Simulation summary

compound; symmetry; theory; shear modulus [GPa]; Young's modulus [GPa]; observed
indium monoantimonide; Pnnm; r2SCAN+rVV10; 21; 53; "InSb (F-43m): shear modulus 22.1 GPa (isotropic average of measured elastic constants); InSb (zincblende, F-43m): Young's modulus 61.9 GPa (isotropic polycrystal average)"
Sc7Zr2S11; P-1; r2SCAN+rVV10; 62; 153; -
SbTeBr; Pnma; r2SCAN+rVV10; 6; 17; -
HgSn8; R-3m; r2SCAN+rVV10; 9; 25; -
Fe3CuAl2; Amm2; PBEsol; 74; 192; -
LaMnCoSi2; P4/nmm; r²SCAN; 69; 169; -
Li2MgNiO4; I4/mmm; r²SCAN; 94.1; 232; -
D03 FeCo3; -; r²SCAN; 103; 264; -
Zr5Pt3C; P63/mcm; r²SCAN; 56; 151; -
CaFe3Sn4; Fmmm; r²SCAN; 36; 90; -
Ta5BN2; R-3m; r²SCAN; 124.8; 327; -
NiAl3O4(OH)4; P21; r2SCAN+U; 101; 247; -
wurtz-kesterite Ag2ZnSiS4; -; r2SCAN+rVV10; 19; 53; -
Mn4CoIr; P4/mmm; r²SCAN; 92; 225; -
rhombohedral K2Sn2O3; -; r²SCAN; 24; 59; -
LaBiFe2O6; Pmn21; r²SCAN; 69; 179; -
ScFeC; P42/mmc; r²SCAN; 71; 179; -
NiRuTaO6; Pmmm; r2SCAN+U; 90; 235; -
Mn2BN; P63/mmc; r²SCAN; 130; 314; -
Na6Cd2O2(O2)3; R3m; r2SCAN+rVV10; 20; 54; -
MnIr3; P63/mmc; r²SCAN; 132; 342; -
Heusler Ni2NbSn; -; r²SCAN; 47; 129; -
LiZn2ScS4; R-3m; r²SCAN; 31; 79; -
perovskite YTiO3; Pnma; r2SCAN+U; 76; 202; -